## Zr2GeSiO8 [I-4]
LDA results
remark: doubtful: it includes the strain energy of another functional's geometry
formation energy: -3.2 eV per atom

## Sn2Ge2P2IBr, sheet
HSE06+D3(BJ) results
remark: doubtful
electron affinity: 4.1 eV

## MgLi [P-6m2], +0.75% biaxial strain in the (10-10) plane
PBE results
remark: without LO-TO splitting
highest zone-center phonon: 298 cm⁻¹

## Sn5Sb [Cm]
PBE results
lattice constant a: 6.730 Å
lattice constant b: 6.040 Å
lattice constant c: 8.716 Å
density: 6.910 g/cm³
mean distance to the nearest neighbour: 3.077 Å
β of the conventional cell: 104.0 °

## cubic HfO2 [Fm-3m]
PBE results
lowest optical phonon at the zone centre (negative if imaginary): 224.9 cm⁻¹
mean electronic relative permittivity: 5.249
long-wavelength refractive index (mean over directions): 2.291
birefringence (extraordinary less ordinary index): 0.000
observed: HfO2 (phase not stated): electronic permittivity = 4 (from refractive index squared), refractive index = 2.08 (at 600 nm, 298 K)

## ordered ZrS1.75Se0.25 [R3m]
SevenNet-l3i5 (machine-learned potential) results
elastic constant C44: 20.61 GPa

## TaO2F [P42/mmc]
PBEsol results
volume: 15 Å³ per atom

## AlBaSiH [P3m1], +1% biaxial strain in the (0001) plane
LDA results
computed band gap: 0.5 eV

## Mo5WN6 [P-3m1], +2.25% shear strain between [0001] and [11-20]
PBE results
mean distance to the nearest neighbour: 2.156 Å
shortest distance from W to its first shell of neighbours: 2.159 Å
longest distance from W to its first shell of neighbours: 2.199 Å

## B1 BaS
GW (G₀W₀@PBE) results
computed band gap: 3.4 eV
observed: band gap = 3.8 eV (rock salt)

## NbSi7C8 [P3m1]
GFN1-xTB (tight binding) results
density of states within about 0.4 eV of the Fermi level: 0.194 states/eV per atom

## VN [P63/mmc], +1.5% biaxial strain in the (0001) plane, other dimensions held
GFN1-xTB (tight binding) results
energy relative to the unstrained cell: 3.424 meV/atom
mean in-plane stress, positive in tension: 3.578 GPa

## PbGeMoO6 [P312]
HSE03 results
computed smallest direct gap: 1.530 eV

## Al2Au2BaK [Cm]
PET-OMat-S (machine-learned potential) results
formation energy: -0.3 eV per atom

## ScFe2VO6 [Cmc21]
r2SCAN results
magnetic moment: 0.0 μB per atom

## MoNbTaP3 [Amm2], +2% uniaxial strain along [100]
r2SCAN results
longest distance from Nb to its first shell of neighbours: 2.545 Å
mean transverse strain: -0.723 %

## VWS2Te2 [P-6m2]
LDA results
remark: doubtful: it includes the strain energy of another functional's geometry
formation energy: -0.6 eV per atom

## GaAgSTe [Aem2]
PET-OMat-S (machine-learned potential) results
remark: without LO-TO splitting
highest zone-center phonon: 316 cm⁻¹

## Tl2As2SnS6 [P-3], +1.5% uniaxial strain along [0001]
MACE-MPA-0 (machine-learned potential) results
volume: 28 Å³ per atom
observed: unstrained Tl2As2SnS6 (P-3): volume = 25.17 Å³/atom (diffraction)

## ordered Ga0.5Al0.5N [P3m1], +1% biaxial strain in the (0001) plane
revTPSS results
remark: doubtful: it includes the strain energy of another functional's geometry
energy relative to the unstrained cell: 0.789 meV/atom

## ordered InP0.5As0.5 [P3m1]
MACE-MPA-0 (machine-learned potential) results
volume: 28 Å³ per atom

## HgZnSSe [R3m], +3% biaxial strain in the (0001) plane
PBEsol results
strain normal to the (0001) plane: -2.308 %

## ordered Sn0.2Si0.8C [I-4m2], at 15 GPa
PBEsol results
computed smallest direct gap: 1.044 eV

## SbNbTe5 [Pm]
PET-OMat-S (machine-learned potential) results
volume: 52 Å³ per atom